First-principles data

With BLYP, we obtain for Br2CsIn (R-3m) (biaxially strained by +0.75% in the (0001) plane) a volume of 47.6 Å³/atom.
With rVV10, we obtain for WO2Cl2 (tungsten(VI) dichloride dioxide) (Cmcm) a volume of 20.9 Å³/atom.
Calculations on ordered ScSe0.5S0.5 (R3m) with DFT-LDA yield a volume of 17.8 Å³/atom.
With PET-OMat-S (machine-learned potential), we obtain for Mg2SiO4 (magnesium orthosilicate) (I-42d) a volume of 11.6 Å³/atom. Experiment gives Mg2SiO4 (Pnma) a volume of 10.31 Å³/atom (77 K, diffraction).
Calculations on AgCr2O8Sc (I-4m2) (pressurized to 7.5 GPa) with CHGNet 0.3.0 (machine-learned potential) yield a volume of 11.9 Å³/atom.
Calculations on EuIIn2O4 (P4/mmm) with MACE-MPA-0 (machine-learned potential) yield a volume of 17.8 Å³/atom.
Calculations on ZnWO4 (zinc tungstate) (I41/a) with HISS yield a volume of 11.2 Å³/atom. Measurements on ZnWO4 (P2/c) find a volume of 11.07 Å³/atom (293 K, diffraction).
With SCAN+rVV10, we obtain for FeIn (P6/mmm) a volume of 18.0 Å³/atom.
Calculations on Si5C (Imm2) (at 1.5 GPa) with GFN1-xTB (tight binding) yield a volume of 17.5 Å³/atom.
With optB88-vdW, we obtain for Ag2Pt3Zn (P4/mmm) a volume of 16.1 Å³/atom.
Calculations on MgHfIrIn (F-43m) with BLYP yield a volume of 19.3 Å³/atom.
With PET-OMAD-S (machine-learned potential), we obtain for NbSi4Ti (C2/m) a volume of 14.1 Å³/atom.
Calculations on GeNi4Y (Cmmm) with r²SCAN yield a volume of 13.7 Å³/atom.
With GGA-PBEsol, we obtain for CoLaY (Immm) (uniaxially strained by -0.8% along [100]) a volume of 24.5 Å³/atom.
With BEEF-vdW, we obtain for GaMgNiRu (Pmmm) a volume of 13.9 Å³/atom.
With HISS, we obtain for Co4Ge2Ni3 (P-3m1) (remark: doubtful) a volume of 12.3 Å³/atom.
With HSE, we obtain for Pb5SSeTe3 (R3m) a volume of 42.1 Å³/atom.
With WC, we obtain for Ca2MgNAs (P4/mmm) a volume of 18.9 Å³/atom.
Calculations on Fr2Se3 (Cmc21) with PET-MAD-S 1.6+D3(BJ) (machine-learned potential) yield a volume of 39.2 Å³/atom.
With r²SCAN, we obtain for Ta2Ru3C2N3 (P3m1) a volume of 10.8 Å³/atom.
Calculations on ZnCd2Al2Se6 (P1) with PET-MAD-S 1.6 (machine-learned potential) yield a volume of 26.3 Å³/atom.
With r²SCAN, we obtain for MoTa2W4 (R-3m) (uniaxially strained by +0.8% along [0001]) a volume of 16.4 Å³/atom.
With GGA-PBEsol, we obtain for La2In2SiGe3 (P3m1) a volume of 23.9 Å³/atom.
Calculations on CdHg2MgSe4 (I-42m) (uniaxially strained by -0.8% along [100]) with GGA-PBEsol yield a volume of 27.9 Å³/atom.
With r²SCAN, we obtain for In2SnGeAs2 (P1) a volume of 25.8 Å³/atom.
With r²SCAN, we obtain for AsHgP (R3m) a volume of 26.1 Å³/atom.
With r²SCAN, we obtain for ZrNi2B2 (I4/mmm) a volume of 10.3 Å³/atom.
With GFN1-xTB (tight binding), we obtain for ordered GaP0.6As0.4 (Cm) a volume of 23.0 Å³/atom.
With GGA-PBEsol, we obtain for AgCu2Sn4 (R-3m) a volume of 20.9 Å³/atom.
Calculations on perovskite potassium zinc fluoride (Pm-3m) (biaxially strained by +1.5% in the (001) plane) with GGA-PBEsol yield a volume of 13.5 Å³/atom. In experiments on unstrained KZnF3 (Pm-3m), the volume is 13.29 Å³/atom (diffraction).
With r2SCAN-L, we obtain for BLuPtRh2 (P4/mmm) a volume of 14.9 Å³/atom.
Calculations on FeGa3Mn3Ni3Ru2 (Imm2) with r2SCAN+rVV10 yield a volume of 12.3 Å³/atom.